Ba4 Br5 P1 (No. 71) was studied in PBEsol, where its calculated energy band gap equals 1.5 eV.
Within HSE06, ThCd2 (P6/mmm) is found to have a calculated energy band gap of 0.0 eV.
Within M06-SX, ZnIn2SnN4 (Pmm2) is found to have a calculated energy band gap of 0.5 eV.
N6 Ta1 Ti5 (No. 12) was studied in r2SCAN, where its calculated energy band gap equals 0.0 eV.
A two-dimensional crystal of ordered Hf0.5Zr0.5STe (No. 8) (1-layer-thick film) was studied in HSE06+D3(BJ), where its calculated energy band gap equals 0.5 eV.
Within HSE06, a (100)-oriented film of Cu1 Hf1 Pt2 (film thickness ca. 8 Å, Miller indices {110} referred to the underlying tetragonal lattice) is found to have a calculated energy band gap of 0.0 eV.
Within HSE06, Al8 Fe1 Rh2(001) surface (No. 71) (t_film = 10.7 Å) (remark: not the ground state) is found to have a calculated energy band gap of 0.0 eV.
Br6 Cs2 Ge1(111) surface (No. 225) (t_film = 12.3 Å) was studied in r2SCAN, where its calculated energy band gap equals 1.4 eV.
The (111) surface of Cs2BiF6 (Fm-3m) (21.5 Å film) was studied in HSEsol, where its calculated energy band gap equals 0.0 eV.
Within HSE06, a (110)-oriented film of Cu1 Sc2 Y1 (~8 Å thick, indexed on the ordered crystal's axes) is found to have a calculated energy band gap of 0.0 eV.
Within HSE06, Fe5 Mn1 (No. 191) is found to have a calculated energy band gap of 0.0 eV.
CaRhFeAs2 (F222) was studied in HSE06, where its calculated energy band gap equals 0.0 eV.
Au5 Cu4 Mg1 (No. 123) was studied in HSE06, where its calculated energy band gap equals 0.0 eV.
Within HSE06, Cu2 Ni1 Rh1 (No. 12) is found to have a calculated energy band gap of 0.0 eV.
Within DD-RSH-CAM, ordered ZrIBr0.5Cl0.5 (No. 1) is found to have a calculated energy band gap of 0.9 eV.
Within BEEF-vdW, Ga5 N6 Sc1 (No. 12) is found to have a calculated energy band gap of 1.7 eV.
Within HSE06, Pd1 Ti5 (No. 65) is found to have a calculated energy band gap of 0.0 eV.
Within PBEsol, Ag3PdZn2Si4 (C2) is found to have a calculated energy band gap of 0.0 eV.
Within MS1, a (110)-oriented film of Cu8 Sb1 (thickness ≈ 11 Å, Au substituted for the outermost Cu) is found to have a calculated energy band gap of 0.0 eV.
Within r²SCAN+rVV10, cubic barium calcium tungstate(110) surface (t_film = 8.9 Å) is found to have a calculated energy band gap of 2.7 eV. As measured, bulk Ba2CaWO6 (I4/m) has an optical gap of 3.6 eV (at room temperature, from the onset of optical absorption).
ordered Cs0.5Na0.5CdSb (No. 12) was studied in r2SCAN (remark: doubtful: the gap is so narrow that the bands may be crossed or inverted), where its calculated energy band gap equals 0.0 eV.
Within r2SCAN, Al6 Co1 Cu3 (No. 156) is found to have a calculated energy band gap of 0.0 eV.
Within HSE06, Au1 Cu2 La4 Ru1 (No. 25) is found to have a calculated energy band gap of 0.0 eV.
Within PBEsol+DMFT, Ca1 Fe1 Ni1 Si2 (No. 119) is found to have a calculated energy band gap of 0.0 eV.
Ir4 Rh1(110) surface (No. 87) (t_film = 12.8 Å) was studied in r2SCAN, where its calculated energy band gap equals 0.0 eV.
The (100) surface of InAl4P5 (I-4) (4.4 Å film) was studied in rMS-RPBEl, where its calculated energy band gap equals 1.1 eV.
Within HSE06, niobium sesquioxide (Nb2O3) (No. 148) is found to have a calculated energy band gap of 0.6 eV.
Within r2SCAN, Ag2 Cd2 Pt1 (No. 8) is found to have a calculated energy band gap of 0.0 eV.
In1 Na1 Se2 (No. 166) was studied in r2SCAN, where its calculated energy band gap equals 1.5 eV.
Hf1 Sc1 Sn1(100) surface (No. 129) (t_film = 6.3 Å) was studied in HISS, where its calculated energy band gap equals 0.0 eV.
Within HSE06, a two-dimensional crystal of molybdenum ditelluride (MoTe2) (No. 187) (1-layer-thick film) is found to have a calculated energy band gap of 1.5 eV. When MoTe2 (P63/mmc) is measured, the optical gap is 1.1 eV (nanostructure, 1 layer, absorption spectrum).
GaBiO4 (Cmmm) was studied in HSE06, where its calculated energy band gap equals 1.0 eV.